Simulation summary

Crystal	Space group	System	Functional	Remark	E_vac − E_VBM [eV]	experiment
In3GaN4	Cm	(010) surface, 8.6 Å film	GGA-PBEsol	-	5.46	-
(11-20) Al2AsGaSb2 surface	P3m1, No. 156	film thickness 6.4 Å	HSE06@PBE	-	5.28	-
Al2InGaTeSe3	Cm	sheet, 4 layers	r2SCAN+D3(BJ)-ATM	doubtful	5.88	-
BSb	-	isolated sheet	PW91	-	4.44	-
(001) rocksalt CaSe surface	-	film thickness 5.9 Å	GGA-PBE	-	4.94	-
(11-20) AlAs3BGa surface	P3m1, No. 156	film thickness 3.8 Å	HSE06@PBE	-	5.91	-
(11-20) GeSSeSn surface	R3m, No. 160	film thickness 4.0 Å	GGA-PBEsol	-	4.86	-
(11-20) HfIn2MgO6 surface	P-3m1, No. 164	film thickness 7.0 Å	r²SCAN	-	6.05	-
MgO3Si	-	film, in (100) orientation,, ~10 Å thick, indexed on the ordered crystal's axes, outermost Si replaced by Ge	vdW-DF2	-	6.97	-
(11-20) AlAs3GaIn surface	P3m1, No. 156	film thickness 8.2 Å	r²SCAN	-	5.35	-
(11-20) ordered AlP0.8As0.2 surface	R3m, No. 160	film thickness 7.8 Å	r²SCAN	-	5.93	-
Cd3Zn2Se4Te	Cm	(010) surface, 6.5 Å film	GGA-PBE	-	5.57	-
CuAl2SiN4	P-6m2	(11-20) surface, 6.3 Å film	GGA-PBE	-	5.23	-
ReAg2Cl6	R-3	sheet, 1 layer	GGA-PBE	-	6.28	-
(100) ORbTl surface	P4/nmm, No. 129	film thickness 10.2 Å	GGA-PBEsol	-	3.45	-
InGaTe2	P63mc	sheet, 1 layer	HSE03	doubtful	5.62	-
(11-20) As3Ga2In3Sb2 surface	R3m, No. 160	film thickness 8.6 Å	r²SCAN	-	4.98	-
(110) ordered Sc0.5Al0.5N surface	P4/mmm, No. 123	film thickness 8.7 Å	rev-vdW-DF2	-	3.93	-
2H ε-GaSe	-	isolated sheet, layer number N = 1	PBEsol+D3(BJ)	-	5.65	GaSe (P-6m2): ionisation energy 5.4 eV (ultraviolet photoemission in ultrahigh vacuum)
Bi3SbTe6	-	isolated sheet	PBE0@PBE	-	5.86	-
(11-20) ordered In0.5Ga0.5Sb surface	P3m1, No. 156	film thickness 9.1 Å	GGA-PBEsol	-	4.83	-
alpha-quartz SiO2	P3221	(0001) surface, 5.5 Å film	HSE06@PBE	-	9.67	SiO2 (amorphous): ionisation energy 9.4 eV
(001) monoclinic GaInO3 surface	-	film thickness 11.8 Å	GGA-PBEsol	-	6.57	-
Ga4In2S5Se	Cm, No. 8	isolated sheet, N = 2 layers	PBE+D3	doubtful	5.81	-
(100) LaO8Si2Ta surface	I-4m2, No. 119	film thickness 6.9 Å	GGA-PBE	-	7.32	-
(100) ordered Hf0.5Ti0.5O2 surface	C2/m, No. 12	film thickness 10.0 Å	GGA-PBEsol	-	6.04	-
(001) NaSb surface	P21/c, No. 14	film thickness 5.6 Å	GGA-PBE	-	3.63	-
BiS3Sb	-	isolated sheet	vdW-DF-cx	-	6.02	-
3R-MoS2	-	isolated sheet, N = 2 layers	HSE06@PBE	doubtful: the step to a band edge, which was taken from another method's bands, may not hold here	5.53	MoS2 (2H monolayer, P63/mmc): ionisation energy 6.02 eV (monolayer, UPS)
(11-20) N2SiZn surface	R3m, No. 160	film thickness 4.6 Å	GGA-PBE	-	5.54	-
(010) O3TlV surface	Pbcm, No. 57	film thickness 5.5 Å	GGA-PBEsol	-	7.11	-
(010) O5Ta2 surface	Cmmm, No. 65	film thickness 6.6 Å	GGA-PBE	-	5.62	-